DFT results

HSE06@PBE run on Ca2TeO5 in C2/c, No. 15 finished: computed band gap = 4.27 eV
PBE+SOC run on marcasite-type ruthenium diarsenide, +0.75% axial strain in the [010] direction finished: computed band gap = 0.46 eV [experimental value: unstrained RuAs2 (Pnnm): optical gap 0.8 eV (powder, 295 K, approximate, diffuse reflectance)]
DFT-PBEsol run on Ti8CN3 in C222, +3% biaxial strain in the (001) plane, other dimensions held finished: computed band gap = 0.00 eV
DFT (LDA) run on CdZn6O7 in Imm2, No. 44, +1.6% equibiaxial strain in (010) finished: computed band gap = 0.26 eV
HSE06@PBE run on Cd2HgF6 in Immm, No. 71 finished: computed band gap = 4.08 eV
HSE06@PBE run on rhombohedral cesium germanium trichloride in R3m, No. 160, -0.75% axial strain in the [1-100] direction finished: computed band gap = 2.75 eV
vdW-DF-cx run on Sb3B5N8 in Pmm2, on the lattice of Al3B5N8 finished: computed band gap = 0.00 eV
PBE+rVV10L run on lithium gallate in P4/mmm, No. 123 finished: computed band gap = 0.83 eV [experimental value: LiGaO2 (Pna21): band gap 5.6 eV (powder, optical band gap)]
PW91 run on TiCoGe2Si2 in R3m, No. 160 finished: computed band gap = 0.00 eV
DFT-HSE06 run on MgZnO2 in Pmc21, No. 26, uniaxial ε_[100] = +3%, ε_⊥ = 0 finished: computed band gap = 3.71 eV [experimental value: MgZnO2 (alloy, P63mc): band gap 4.5 eV (film)]
GW (G₀W₀@PBE) run on CaSnO2Se in Amm2, at 10 GPa finished: computed band gap = 1.01 eV
DFT (LDA) run on Ti2NbCo8Cu in Pmm2, No. 25 finished: computed band gap = 0.00 eV
DFT-HSE06 run on AlIn3As4 in P-43m, No. 215 finished: computed band gap = 0.83 eV
DFT-PBEsol run on Sc5VN6 in P-3m1, No. 164 finished: computed band gap = 0.00 eV
PBE0@PBE run on wurtzite aluminum nitride in P63mc, No. 186, under biaxial strain of +3% in the (0001) plane, other dimensions fixed finished: computed band gap = 5.53 eV [experimental value: unstrained AlN (wurtzite, P63mc): band gap 6.2 eV (298 K)]
DFT (LDA) run on zinc oxide in F-43m, No. 216 finished: computed band gap = 0.91 eV [experimental value: band gap 3.27 eV (zinc blende)]